Calculated properties

| compound | space group | system | method | remark | result | observed |
|---|---|---|---|---|---|---|
| Cd2ZnS2Te (0 1 0) surface | Cm | 6.2-Å-thick slab | HISS+SOC | - | computed band gap 2.99 eV | - |
| Nb6SeS | Pm-3 | - | revTPSS | - | density of states within about 0.4 eV of the Fermi level 0.557 states/eV per atom | - |
| Mo5Pt4 | I4/mmm | V_Pt^{×}, periodic cell with 27 atoms | DFT-PBEsol | - | density of states within about 0.4 eV of the Fermi level 0.861 states/eV per atom | - |
| Ca5MgS6 | C2/m | - | DFT-r2SCAN | - | formation energy -2.33 eV per atom | - |
| GaAl3B4N8 | Cm | C_N (site 3 of 8), sublattice concentration 1/16 | DFT-HSE06 | - | computed widest gap near the Fermi level 3.863 eV; computed gap between filled and empty levels 0.000 eV | - |
| CrO2 | Pnma | S_O (site 2 of 2), S doping level: 12.5% | DFT-HSE06 | doubtful: the k-mesh, or the interpolation on it, may be too coarse | net spin moment of the cell 8.286 μB | - |
| AgZn4 | C2/m | - | DFT-PBEsol | - | bulk modulus 97 GPa | - |
| Ga5AlP6 | Pmm2 | V_P^{×} (site 3 of 4), periodic cell with 24 atoms | SCAN+rVV10 | doubtful: the moment doesn't fit the electron count, so bands are partly filled on this k-mesh | computed widest gap near the Fermi level 0.548 eV; computed gap between filled and empty levels 0.000 eV | - |
| BaIr2Sn2 (1 0 0) surface | P4/nmm | 4.5-Å-thick slab | DFT-HSE06 | doubtful: it includes the strain energy of another functional's geometry | surface energy 0.79 J/m² | - |
| matlockite-type BaFCl | P4/nmm | neutral Ba interstitial, 24-atom cell | DFT-r2SCAN | - | net spin moment of the cell 2 μB; largest spin moment on one atom 0.205 μB | - |
| Cd5Se3Te2 | Cm | P_Te (site 1 of 2), sublattice concentration 1/6 | DFT-PBEsol | - | substitution energy 1.29 eV | - |
| Ta5Pt | Cmmm | - | BEEF-vdW | - | density of states within about 0.2 eV of the Fermi level 0.801 states/eV per atom | - |
| Hf2RuSi2 (0 1 0) surface | C2/m | 8.0-Å-thick slab | optPBE-vdW | - | density of states within about 0.2 eV of the Fermi level 0.831 states/eV per atom | - |
| Sr2Au2Bi | - | (110) film, ca. 14 Å thick, in the ordered crystal's own setting, outermost Sr sites occupied by La | HISS | - | density of states within about 0.2 eV of the Fermi level 0.364 states/eV per atom | - |
| SrLa4Te5 (1 0 0) surface | I4/mmm | 6.8-Å-thick slab | DFT-r2SCAN | - | work function 2.64 eV | - |
| TaV2Ru (1 1 0) surface | F-43m | 6.5-Å-thick slab | DFT-PBEsol | - | work function 4.71 eV | - |
| ZrAu2 (1 0 0) surface | I4/mmm | 7.1-Å-thick slab | DFT (LDA) | - | computed band gap 0.00 eV | - |
| NbMnIrAl | F-43m | - | PBEsol+SOC | - | density of states within about 0.2 eV of the Fermi level 0.116 states/eV per atom | - |
| HfTa2Nb5N8 | P1 | neutral N vacancy (site 7 of 8), 32-atom cell | r²SCAN+SOC | - | density of states within about 0.4 eV of the Fermi level 0.361 states/eV per atom | - |
| VNb2TaO8 | Imm2 | - | MACE-MPA-0 (machine-learned potential) | not the ground state | bulk modulus 181 GPa | - |
| Cd4HgS3Te2 (0 1 0) surface | Cm | 8.6-Å-thick slab | DFT-HSE06 | - | ionization energy 6.08 eV | - |
| MgNi4P2 (11-20) surface | R-3m | 7.5-Å-thick slab | PET-OMat-S (machine-learned potential) | - | surface energy 1.30 J/m² | - |
| RbK2P | Fm-3m | S_P, sublattice concentration 1/8 | DFT-r2SCAN | - | lattice constant a 8.063 Å; mean distance from the doped site to its 8 nearest neighbours 3.439 Å; change in volume per atom 2.949 % | - |
| HfZr3Bi4 | Pmmn | neutral Zr-on-Hf antisite, 32-atom cell | DFT-HSE06 | - | density of states within about 0.4 eV of the Fermi level 0.480 states/eV per atom | - |
| LiNbO3-type MgTiO3 | R3c | Sb_Ti, sublattice concentration 1/8 | DFT-PBEsol | doubtful | net spin moment of the cell 0.438 μB; largest spin moment on one atom 0.076 μB | - |
| AlBAs2 | P-4m2 | Sn_B, sublattice concentration 1/8 | DFT-HSE06 | - | computed widest gap near the Fermi level 1.043 eV; computed gap between filled and empty levels 0.000 eV | - |
| delta-TiCu | - | - | DFT-r2SCAN | - | lattice constant a 2.735 Å; lattice constant c 3.764 Å; density 6.571 g/cm³; mean distance to the nearest neighbour 2.699 Å; mean distance from Ti to its 12 nearest neighbours 2.711 Å | a = 3.14, c = 2.856 Å (diffraction); TiCu (amorphous): density 6.25 g/cm³ |
| delta′-NbN | P63/mmc | F substituting for N, 25% F | DFT-HSE06 | - | density of states within about 0.4 eV of the Fermi level 0.432 states/eV per atom | - |
| Mg9LaGa3 | P-1 | - | r²SCAN+SOC | - | density of states within about 0.4 eV of the Fermi level 0.372 states/eV per atom | - |
| BaIrO5 (0 1 0) surface | P-1 | 11.6-Å-thick slab | r²SCAN+D3(BJ) | - | surface energy 0.57 J/m² | - |
| Co4PtAl5 | P4/mmm | Co_Al^{×} (site 3 of 3), 40-atom supercell, referenced to the pure elements | SOGGA | doubtful: it includes the strain energy of another functional's geometry | formation energy 2.07 eV | - |
| L12 Mn3Sb | - | - | DFT-r2SCAN | - | density of states within about 0.2 eV of the Fermi level 1.030 states/eV per atom; mean Fermi velocity 3.363 10⁵ m/s; spin polarisation near the Fermi level -61.83 %; largest spin moment on one atom 3.841 μB | - |